First-principles data

TiNi2Si in P63/mmc
functional: SCAN
average volume per atom: 12.2 Å^3/atom

CsLaLuF₇ in Amm2
functional: r²SCAN
average volume per atom: 18.9 Å^3/atom

CuNCO in Cmcm
functional: r2SCAN+D3(BJ)
remark: doubtful: two programs disagree under rVV10
average volume per atom: 12.6 Å^3/atom

Pt₂SSe₂Te in P3m1
functional: rVV10
average volume per atom: 22.2 Å^3/atom

L12 Ni₃In, -1% uniaxial deformation along [110]
functional: r2SCAN+rVV10
average volume per atom: 12.5 Å^3/atom

cadmium sulfide in P4₂/mnm, -3.6% uniaxial deformation along [110]
functional: r²SCAN
average volume per atom: 26.3 Å^3/atom
measured: unstrained CdS (F-43m): volume 24.81 Å³/atom (diffraction)

MgY2Al in Fm-3m
functional: r²SCAN
average volume per atom: 25.0 Å^3/atom

KYO₂ in P6₃/mmc
functional: LDA
average volume per atom: 15.1 Å^3/atom

NaCuS in P6₃/mmc
functional: optB88-vdW
average volume per atom: 18.5 Å^3/atom

Ni₆Ga₄MgAl in I4/mmm
functional: MACE-MPA-0 (machine-learned potential)
average volume per atom: 12.6 Å^3/atom

Cu₂HgPbS₄ in I-42m, pressurized to 4 GPa
functional: SevenNet-0 (machine-learned potential)
average volume per atom: 21.6 Å^3/atom

GeSn₉ in R3m, -1.5% biaxial strain parallel to (0001)
functional: SevenNet-l3i5 (machine-learned potential)
average volume per atom: 34.6 Å^3/atom

CsGeSbI₆ in P312, pressurized to 2 GPa
functional: r²SCAN
average volume per atom: 43.0 Å^3/atom

AlW₄ in I4/m
functional: mBEEF
average volume per atom: 15.2 Å^3/atom

BeAg₂SnTe₂Se₂ in C2
functional: MACE-MPA-0 (machine-learned potential)
average volume per atom: 27.8 Å^3/atom

InGaSb₂ in R3m
functional: r2SCAN+D3(BJ)-ATM
average volume per atom: 31.6 Å^3/atom